Simulation summary

When SnSi3C2Ge2 (Cm, no. 8) is calculated with PBEsol, the formation enthalpy is 0.3 eV per atom.

When Ta2Nb2Se5Te3 (P3m1, no. 156) is calculated with LDA (remark: doubtful), the density of states within about 0.4 eV of the Fermi energy is 0.774 states/eV per atom.

We ran revTPSS on ZrV4N5 (Immm, no. 71) (uniaxial strain ε = +2.4% along [100]) and found that its computed Eg is 0.0 eV.

We ran PBEsol on ordered Sn0.5Si0.5O2 (Cmmm, no. 65) (-0.75% (010) biaxial strain) and found that its volume is 10 Å3/atom.

When Cd0.5Zn0.5S0.5Se0.5 (wurtzite, P63mc) is measured, the band gap is 2.45 eV (film, 300 K, optical transmission). When CdZnSSe (R3m, no. 160) is calculated with optB88-vdW, the computed Eg is 0.6 eV.

We ran GW (G0W0@PBEsol) on MgAl2SiO6 (P-3m1) (+3% biaxial strain in the (0001) plane) and found that its computed lowest direct band-gap energy E_dir is 3.013 eV.

As measured, Si (Fd-3m) has a Poisson's ratio of 0.22 (diamond, single crystal), a Knoop hardness of 1150 kgf/mm² (cubic, 298 K), a longitudinal speed of sound of 8.98 km/s (cubic, 0 K), a transverse speed of sound of 5.84 km/s and a Debye temperature of 650 K (diamond). When Si is calculated with LDA, the Poisson's ratio νH in the Hill approximation is 0.224, the Vickers hardness (empirical model) is 9.891 GPa, the vL (polycrystal) is 8.788 km/s, the transverse sound velocity vt of the polycrystalline aggregate is 5.242 km/s and the elastic-constant Debye temperature TD is 641.1 K.

We ran r2SCAN on KSnI2Br (Amm2, no. 38) (under 1.5 GPa) and found that its volume is 42 Å3/atom.

We ran PET-MAD-S 1.6 (machine-learned potential) on Ag2CuAl (P3m1, no. 156) (uniaxial strain ε = -0.8% along [11-20]) and found that its strain energy Es is 0.315 meV atom⁻¹ and its uniaxial stress (tension positive) is -0.858 GPa.

In the lab, ZnS (F-43m) shows a band gap of 3.54 eV (zincblende, 300 K, direct). We ran MS2 on zinc-blende ZnS (F-43m) and found that its computed Eg is 2.5 eV.

We ran r2SCAN on a 2D slab of NbTe2 and found that its density of states within about 0.2 eV of the Fermi energy is 0.971 states/eV per atom and its mean 2D Young's modulus is 63.85 N/m.

Measurements on BN (hexagonal (layered), P63/mmc) find a smallest direct gap of 6.42 eV (film, 300 K, photocurrent excitation spectroscopy). When BN (F-43m) is calculated with LAK, the computed lowest direct band-gap energy E_dir is 9.706 eV.

When K2TeBrF6 (Fm-3m, no. 225) (under 4 GPa) is calculated with LDA, the volume is 19 Å3/atom.

When MnFeCo3Ni3 (P-4m2, no. 115) is calculated with PBEsol, the a-axis length is 3.511 Å, the unit-cell edge length c is 6.873 Å, the calculated density is 9.088 g/cm3, the ⟨dNN⟩ is 2.443 Å, the shortest Ni nearest-neighbour distance is 2.452 Å and the maximum distance from Ni to its first-shell neighbors is 2.483 Å.

We ran PBE on FeCoPt2 (F-43m, no. 216) and found that its density of states within about 0.2 eV of the Fermi energy is 1.048 states/eV per atom, its mean Fermi velocity ⟨vF⟩ is 2.670 10⁵ m/s, its spin polarization near EF is -49.82 % and its largest atomic spin magnetic moment is 3.040 Bohr magnetons.

When YSc3O6 (R3, no. 146) (uniaxial strain ε = +2.4% along [0001]) is calculated with PBE (remark: doubtful), the harmonic mean of the directional hole effective masses is 2.042 m₀.